Calculated properties

* Mg3SiS (space group Imma): r2SCAN mean atomic volume 21.4 Å3/atom
* ordered Ta₂W₂.₅Mo₀.₅ (space group No. 123): PET-MAD-S 1.6 (machine-learned potential) mean atomic volume 16.6 Å3/atom
* Rb₆AsBi (space group No. 187): HSE06 mean atomic volume 48.0 Å3/atom
* KRbNaIrBr₆ (space group No. 8): PET-MAD-S 1.6 (machine-learned potential) mean atomic volume 32.7 Å3/atom
* ordered HgSe₀.₅Te₀.₅ (space group No. 31): r2SCAN mean atomic volume 32.5 Å3/atom
* Be₄SbAsN₆ (space group No. 8): PET-OMat-S (machine-learned potential) mean atomic volume 9.3 Å3/atom
* La₃RuTe (space group No. 12): PBEsol mean atomic volume 28.6 Å3/atom
* Bi2Sb2S2Te3Se (space group Cm): PET-OMat-S+D3(BJ) (machine-learned potential) mean atomic volume 29.4 Å3/atom
* Ir₆Rh₆TiAl₃ (space group No. 42): r2SCAN mean atomic volume 13.9 Å3/atom
* Zr₄Ti₇MnV₄ (space group No. 107): PBEsol mean atomic volume 16.6 Å3/atom
* Ni₆Cu₄AlGa (space group No. 12): PBEsol mean atomic volume 11.1 Å3/atom
* Mg₄Pd₅Au (space group No. 123): r2SCAN+rVV10 mean atomic volume 15.6 Å3/atom
* Pt₂AuCu₅ (space group No. 139): EAM (force field) mean atomic volume 12.7 Å3/atom
* Y₈CoIr₃Pd₂ (space group No. 6): HSE06 mean atomic volume 22.5 Å3/atom
* Na₂BeGeSe₄ (space group No. 82): vdW-DF3-opt2 mean atomic volume 23.8 Å3/atom
* Zr3IrNi2Zn3 (space group P-62m): SevenNet-l3i5 (machine-learned potential) mean atomic volume 16.5 Å3/atom
* Sr₂RhGa₆ (space group No. 164): PBEsol mean atomic volume 20.0 Å3/atom
* LaRhPdSi₂ (space group No. 119): PBEsol mean atomic volume 17.3 Å3/atom
* Li₂CaGe (space group No. 225): r2SCAN mean atomic volume 17.9 Å3/atom
* B2 AgCd: PBEsol mean atomic volume 18.2 Å3/atom [experiment: volume 18.46 Å³/atom (diffraction)]
* K₂SnF₆ (space group No. 164): TPSS mean atomic volume 16.8 Å3/atom
* Co₂Pt₃NiCuAu (space group No. 2): PBEsol mean atomic volume 13.3 Å3/atom
* Rh6CuAg7 (space group Amm2): r2SCAN mean atomic volume 15.4 Å3/atom
* ScHfAs (space group No. 129): r2SCAN mean atomic volume 19.9 Å3/atom